Simulation summary

With SCAN, we obtain for trigonal Zn2TlKAs2 [#164] a harmonic average of the effective mass of holes over crystal directions of 0.119 m0.
With PET-OMat-S (machine-learned potential), we obtain for orthorhombic NiPdFe [#44] a shear modulus (VRH average) of 92.50 GPa, an E_Hill of 229.6 GPa, an energy relative to the Amm2 phase of -8.58 meV atom⁻¹, an isotropic Poisson ratio (VRH) of 0.241, a polycrystalline longitudinal sound velocity of 5.197 km s⁻¹ and an isotropic aggregate VS of 3.035 km s⁻¹.
With GLLB-SC, we obtain for monoclinic Sr4AsBr5 [#12] an electron band mass of 0.56 m0.
With PET-OMat-S (machine-learned potential), we obtain for A15 V3Ge [#223] a volume per atom of 13.5 A^3/atom. Experimentally, it has a volume of 13.65 Å³/atom (diffraction).
Calculations on trigonal SnCu2STe2 [#156] with DFT-LDA (remark: doubtful: it includes the strain energy of another functional's geometry) yield a formation energy of -0.11 eV atom⁻¹.
Calculations on triclinic C6H18N8O6S2 [#2] with MACE-MPA-0+D3(BJ) (machine-learned potential) yield a bulk elastic modulus of 17 GPa.
With hybrid DFT (HSE06), we obtain for trigonal Sn8PtNi7 [#164] a volume per atom of 17.3 A^3/atom.
Calculations on rhombohedral MgK2Rb2P2 [#166] (on the lattice of Rb2K2CdP2) with PET-OMat-S (machine-learned potential) yield a shear modulus (VRH average) of 8.01 GPa, an E_Hill of 20.27 GPa, an elastic stiffness constant C11 of 25.30 GPa, an elastic stiffness constant C12 of 10.39 GPa, an elastic stiffness constant C13 of 6.09 GPa and an elastic stiffness constant C33 of 34.28 GPa.
Calculations on tetragonal CuPt4CoW2 [#123] with DFT (PBEsol) yield a volume per atom of 14.2 A^3/atom.
Calculations on tetragonal AlAgCoTi [#119] with HSE12s (remark: doubtful: it relaxed to a cell whose proportions differ from the given one's by over 8%) yield an elastic stiffness constant C13 of 108.0 GPa, an elastic stiffness constant C33 of 139.1 GPa, an elastic stiffness constant C44 of 46.87 GPa, an isotropic Poisson ratio (VRH) of 0.369, a polycrystalline longitudinal sound velocity of 4.737 km s⁻¹ and an isotropic aggregate VS of 2.159 km s⁻¹.
With sX-LDA, we obtain for hcp Cu [#194] (+4.5% biaxial strain in the (0001) plane, other dimensions held) a DOS within ~0.2 eV of EF of 0.225 states/eV per atom and an average band velocity magnitude at EF of 14.79 10⁵ m/s.
With hybrid DFT (HSE06), we obtain for rhombohedral Ta3TiC3Si [#160] (remark: doubtful: it includes the strain energy of another functional's geometry) a formation energy of -0.70 eV atom⁻¹.
With Stillinger-Weber (force field), we obtain for rhombohedral Hg3S2Se [#160] a volume per atom of 26.1 A^3/atom.
Calculations on Mg3Ga2O6 [R3m] with evGW@r2SCAN yield a calculated smallest direct gap of 5.367 eV.
Calculations on C6H18SSi2 [C2/c] (at 2 GPa) with r2SCAN+D3(BJ) yield an electron band mass of 0.56 m0.
With DFT (PBEsol), we obtain for trigonal AlIn5As4Sb2 [#156] a min. optical phonon freq. at Γ (imag. as negative) of 24.71 cm^-1.
With DFT (PBEsol), we obtain for trigonal Cu2TeSe6 [#162] a volume per atom of 20.1 A^3/atom.
With DFT (r2SCAN), we obtain for CuPN2 [I-42d] (+1.6% biaxial strain in the (100) plane, other dimensions held) an elastic strain energy of 7.099 meV atom⁻¹ and an average in-plane stress (tensile positive) of 7.794 GPa.
With hybrid DFT (HSE06), we obtain for Rb3NiH6 [Fm-3m] a formation energy of -0.11 eV atom⁻¹.
Calculations on rhombohedral WTiCSi [#160] (+1.2% biaxial strain in the (0001) plane) with DFT (PBEsol) yield a volume per atom of 13.0 A^3/atom.
Calculations on monoclinic SnHfS2Se2 [#12] with DFT-LDA yield a DOS within ~0.2 eV of EF of 0.185 states/eV per atom.
Calculations on Zr2MoSi2 [P4/mbm] (+1.8% shear strain between [110] and [001]) with PET-OMAD-S (machine-learned potential) yield an elastic strain energy of 1.921 meV atom⁻¹ and a shear component of the stress tensor of 2.071 GPa.
Calculations on tetragonal HgF [#139] with RS-DDH yield a calculated smallest direct gap of 4.085 eV.
With hybrid DFT (HSE06), we obtain for orthorhombic BiInO4 [#63] a calculated smallest direct gap of 1.663 eV.
Calculations on wurtzite InSb [#186] with BLYP yield a formation energy of -0.21 eV atom⁻¹. As measured, InSb (zincblende, F-43m) has a formation enthalpy of -30.5 kJ/mol (300 K).
With DFT (r2SCAN), we obtain for L21-AlNi2Ti a DOS within ~0.2 eV of EF of 0.818 states/eV per atom and an average band velocity magnitude at EF of 3.046 10⁵ m/s.
Calculations on orthorhombic Al2CdZnCu4Te8 [#38] (+1% biaxial strain in the (001) plane) with DFT (PBEsol) yield a DOS within ~0.4 eV of EF of 0.467 states/eV per atom, an elastic strain energy of 0.795 meV atom⁻¹ and an average in-plane stress (tensile positive) of 0.402 GPa.
With MS-PBEl, we obtain for hexagonal Cr6ZrGe6 [#191] (remark: doubtful: it includes the strain energy of another functional's geometry) a formation energy of -0.18 eV atom⁻¹.
Calculations on hexagonal Ni5Ti [#194] with DFT (r2SCAN) yield a formation energy of -0.15 eV atom⁻¹.
With DFT (r2SCAN), we obtain for Ba2Pd3P3 [Immm] a volume per atom of 20.8 A^3/atom.
With PBEsol+D3, we obtain for orthorhombic AuCs4H3 [#25] (remark: doubtful: it includes the strain energy of another functional's geometry) an energy relative to the Pmmm ordering of -0.052 meV atom⁻¹.
With PET-OMat-S (machine-learned potential), we obtain for FeIrNi6 [P4/mmm] (remark: without LO-TO splitting) an ω_max(Γ) of 258 cm^-1.